| compound | symmetry | system | method | remark | result | observed |
|---|---|---|---|---|---|---|
| HfTi3O8 | C2/m | - | HSE03 | - | calculated smallest direct gap 3.182 eV | - |
| CaZn2 | Imma | - | WC | - | calculated band gap 0.00 eV | - |
| PbSiGe2 | P3m1 | - | MACE-MPA-0 (machine-learned potential) | without LO-TO splitting | highest zone-center phonon 334 cm⁻¹ | - |
| GaAlAs2 | P3m1 | - | SevenNet-l3i5+D3(BJ) (machine-learned potential) | - | volume 22.9 Å³ per atom | - |
| sodium metabismuthate | R3c | - | HSE | - | calculated band gap 1.38 eV | NaBiO3 (R-3): band gap 2.6 eV |
| EuOsC2 | Cmcm | - | PBE+U | - | lattice constant a 4.767 Å; lattice constant b 6.009 Å; lattice constant c 8.789 Å | - |
| Si2GeO6 | C2 | - | optB88-vdW | - | electron effective mass 0.53 electron masses | - |
| Ru2GeSi | P21 | - | DFT-LDA | doubtful: the gap is so narrow that the bands may be crossed or inverted | calculated smallest direct gap 0.280 eV | RuSi0.5Ge0.5 (alloy, P213): band gap 0.2 eV (electrical transport) |
| GeSi3 | P3m1 | -1.2% biaxial strain in the (0001) plane | GGA-PBE | doubtful | electron effective mass 0.27 electron masses | - |
| CoCrS2Br2 | - | sheet | HSE | - | magnetic moment 0.50 μB per atom | - |
| MgZnO2 | Pmn21 | -0.8% uniaxial strain along [001] | GGA-PBE | - | lattice constant a 3.307 Å; lattice constant b 11.41 Å; lattice constant c 5.186 Å; density 4.132 g/cm³; mean distance to the nearest neighbour 1.990 Å; shortest distance from O to its first shell of neighbours 1.979 Å | - |
| LaTaO4 | P4/mmm | on the lattice of LuTaO4 | LDA (VWN) | - | electron effective mass 0.70 electron masses | - |